HfPtS4 (P2/m) was studied in PBE+D3(BJ), where its hole eff. mass (directional harmonic avg.) equals 0.576 m_e. TaNb<sub>4</sub>CrN<sub>6</sub> (P3m1, trigonal) (uniaxial ε_[11-20] = +1.6%, ε<sub>⊥</sub> = 0) was studied in GGA-PBEsol, where its average DOS within approximately ±0.4 eV of the Fermi level equals 0.310 states/eV per atom, its E<sub>strain</sub> equals 4.669 meV/atom and its uniaxial tensile stress (negative in compression) equals 9.411 GPa. Within LDA, ZrTiCo2As2 (P-4m2) is found to have a θ<sub>D</sub> from the mean sound velocity of 482.0 K. ordered In<sub>0.5</sub>Al<sub>0.5</sub>Sb (Cm, monoclinic) (under biaxial strain of +1.5% in the (010) plane, other dimensions fixed) was studied in HSE06@PBE, where its calculated minimum direct energy gap equals 0.882 eV. Within LDA, a sheet of Cd2SeTe is found to have a calculated E<sub>g</sub> of 0.00 eV. Rb<sub>2</sub>LiNiF<sub>6</sub> (Fm-3m, cubic) was studied in PBE+U, where its volume per atom equals 14.2 Å³ per atom. Within GGA-PBE, ordered Ta<sub>0.5</sub>Nb<sub>0.5</sub>P (Imm2, orthorhombic) (-0.8% biaxial strain parallel to (001)) is found to have an E<sub>strain</sub> of 2.563 meV/atom and a direction-averaged in-plane stress σ<sub>ip</sub> (positive for tension) of -3.045 GPa. BeCd<sub>2</sub>HgSe<sub>4</sub> (Pm, monoclinic) was studied in PET-OMAD-S (machine-learned potential), where its bulk modulus B<sub>0</sub> equals 55 GPa. Within r²SCAN, GeScSbSe<sub>2</sub>Te<sub>2</sub> (I-4m2, tetragonal) (-1.2% strain applied along the [001] axis) is found to have a unit cell dimension a of 5.775 Å, a c lattice constant of 11.66 Å, a calculated density of 5.573 g cm⁻³, a ⟨d<sub>NN</sub>⟩ of 2.812 Å, a shortest center-to-vertex distance in the Se coordination polyhedron of 2.737 Å and a maximum distance from Se to its first-shell neighbors of 2.893 Å. PdNi<sub>3</sub> (Fm-3m, cubic) was studied in MEAM (force field) (remark: doubtful: the cell is unstable against strain in DFT), where its C11 equals 72.68 GPa, its C12 equals 231.2 GPa and its C44 equals 128.0 GPa. Experimentally, unstrained TiO2 (rutile, P42/mnm) has a highest zone-centre phonon of 826 cm⁻¹ (Raman). TiO<sub>2</sub>-II (Pbcn, orthorhombic) (+1% strain applied along the [001] axis) was studied in vdW-DF-C09 (remark: without LO-TO splitting), where its highest-frequency Γ mode without LO–TO splitting equals 813 1/cm. Within GGA-PBEsol, SnGeBiSb<sub>3</sub>Te<sub>8</sub> (Pm, monoclinic) is found to have a formation energy from the elements of -0.05 eV atom⁻¹. Within GGA-PBE, FeMn<sub>2</sub>CSn (P4/mmm, tetragonal) (+1.5% strain applied along the [100] axis) is found to have a c lattice constant of 3.886 Å, a calculated density of 8.328 g cm⁻³, a ⟨d<sub>NN</sub>⟩ of 2.103 Å, a shortest center-to-vertex distance in the Sn coordination polyhedron of 2.741 Å, a maximum distance from Sn to its first-shell neighbors of 2.765 Å and an avg. transverse strain ε<sub>T</sub> of -0.246 %. In experiments on Sn (Fd-3m), the Debye temperature is 210 K (gray, calorimetric, low-temperature limit). In experiments on Sn (I41/amd), the Poisson's ratio is 0.33 (293 K, annealed), the longitudinal speed of sound is 3.32 km/s (293 K, isotropic solid) and the transverse speed of sound is 1594 m/s (293 K). In experiments on Sn (phase not stated), the microindentation hardness is 7.1 kgf/mm² (projected-area hardness from both Knoop diagonals, 0.98 N load, high-purity metal, Knoop indenter). gray tin (Sn) was studied in PW91, where its isotropic Poisson ratio (VRH) equals 0.264, its hardness (Vickers, empirical estimate) equals 3.112 GPa, its isotropic aggregate V<sub>P</sub> equals 3.446 km s⁻¹, its polycrystalline transverse sound velocity equals 1.951 km s⁻¹ and its θ<sub>D</sub> from the mean sound velocity equals 194.9 K. As measured, unstrained FePt2Ni (ferronickelplatinum, P4/mmm) has a density of 15.39 g/cm³. Within GGA-PBEsol, FePt<sub>2</sub>Ni (Cmmm, orthorhombic) (+1% biaxial strain parallel to (001)) is found to have a unit cell dimension a of 5.455 Å, a b-axis lattice constant of 7.248 Å, a c lattice constant of 2.677 Å, a calculated density of 15.84 g cm⁻³, a ⟨d<sub>NN</sub>⟩ of 2.633 Å and a shortest center-to-vertex distance in the Fe coordination polyhedron of 2.633 Å. Within GGA-PBE, MnCo7 (P4/mmm) (+1% biaxial strain in the (110) plane) is found to have a relative change in the (110) interplanar spacing of -0.707 %. Within GGA-PBE, Pt<sub>2</sub>PdNiSi<sub>4</sub> (Pm, monoclinic) (under an applied pressure of 15 GPa) is found to have a calculated E<sub>g</sub> of 0.00 eV. Within MACE-MPA-0 (machine-learned potential), TaNbMo<sub>3</sub>Mn (R3m, rhombohedral) is found to have a volume per atom of 15.9 Å³ per atom. Within PET-OMat-S (machine-learned potential), TaVMoC<sub>2</sub> (R3m, rhombohedral) (remark: without LO-TO splitting) is found to have a highest-frequency Γ mode without LO–TO splitting of 660 1/cm. LaBiAl<sub>2</sub>O<sub>6</sub> (P4/nbm, tetragonal) was studied in GGA-PBE, where its formation energy from the elements equals -2.68 eV atom⁻¹. Cr2OSI2 (Pmm2) was studied in r2SCAN+rVV10, where its total magnetic moment per atom equals 1.00 μB per atom. Within r²SCAN, MgGePSb (R3m, rhombohedral) is found to have an average DOS within approximately ±0.2 eV of the Fermi level of 0.538 states/eV per atom. Within GGA-PBEsol, CoNiAl<sub>2</sub> (P4/mmm, tetragonal) (under an applied pressure of 6 GPa) is found to have a volume per atom of 11.2 Å³ per atom. AlBN<sub>2</sub> (Cm, monoclinic) (-1.6% biaxial strain parallel to (100)) was studied in HSE06@PBE, where its calculated E<sub>g</sub> equals 4.51 eV.